TM run on BiNbO4 (space group C2/c), -0.75% biaxial strain in the (010) plane finished: calculated lowest direct band-gap energy E_dir = 2.767 eV [measured: BiNbO4 (P-1): optical gap = 3.36 eV (at an unstated temperature, by diffuse reflectance, on a polycrystal)]
hybrid DFT (HSE06) run on germanium diselenide (GeSe2) (space group Fdd2), [100], [010] shear strain component = +3.6% finished: calculated lowest direct band-gap energy E_dir = 2.571 eV [measured: unstrained GeSe2 (P21/c): band gap = 2.5 eV (crystalline)]
DFT (r2SCAN) run on aluminum arsenate (AlAsO4) (space group C222_1), at the lattice parameters of GaAsO4 finished: B0 = 16 GPa [measured: unstrained AlAsO4 (low-quartz type, P3121): bulk modulus = 36 GPa (single crystal, single-crystal X-ray diffraction in diamond-anvil cell)]
mBEEF run on Pd8 Ta1 (space group I4/mmm) finished: formation energy from the elements = -0.34 eV atom⁻¹